Calculated properties

| compound | symmetry | case | method | computed bandgap energy [eV] | lab value |
|---|---|---|---|---|---|
| Co4Sb4Se3Te | R3, rhombohedral | - | MS2 | 0.7 | - |
| CsHgNaO2 | I4mm, tetragonal | - | B3LYP | 3.4 | - |
| AuPt | P-6m2, hexagonal | - | HSE12s | 0.0 | Au0.5Pt0.5 (alloy): band gap = 0 eV (metallic, no gap) |
| In4GaAs5 | I-4 | - | HSEsol | 0.4 | In0.8Ga0.2As (alloy, zinc blende, F-43m): band gap = 0.55 eV (film, 77 K, photoluminescence) |
| Pb3Se4Sn2Te | R3m, rhombohedral | - | r²SCAN+rVV10 | 0.2 | - |
| Nb6BiSb | Pm-3 | - | GGA-PBEsol | 0.0 | - |
| BeCN2 | I-4m2 | +4.5% biaxial strain in the (001) plane, other dimensions held | DD-r²SCANH | 6.5 | - |
| BrI2K2Li | Immm, orthorhombic | - | GGA-PBEsol | 3.9 | - |
| AlCa3Mg2 | P4/mmm, tetragonal | - | LDA (VWN) | 0.0 | - |
| HfAuAl | F-43m | - | HSE06 hybrid DFT | 1.0 | - |
| ILaNa2O6 | R-3, rhombohedral | -1% (11-20) biaxial strain | GGA-PBEsol | 2.6 | - |
| In2YZn | P4/mmm, tetragonal | - | HISS | 0.0 | - |
| AsF4Rb | C2, monoclinic | - | HSE06 hybrid DFT | 6.2 | - |
| Br3H2ISc2 | P3m1, trigonal | - | DFT-LDA | 2.1 | - |
| PRu2SiY | I4mm, tetragonal | at the lattice parameters of YFe2SiP | PBEsol+DMFT | 0.0 | - |
| Ga3YZn | I4mm, tetragonal | - | HSE06 hybrid DFT | 0.0 | - |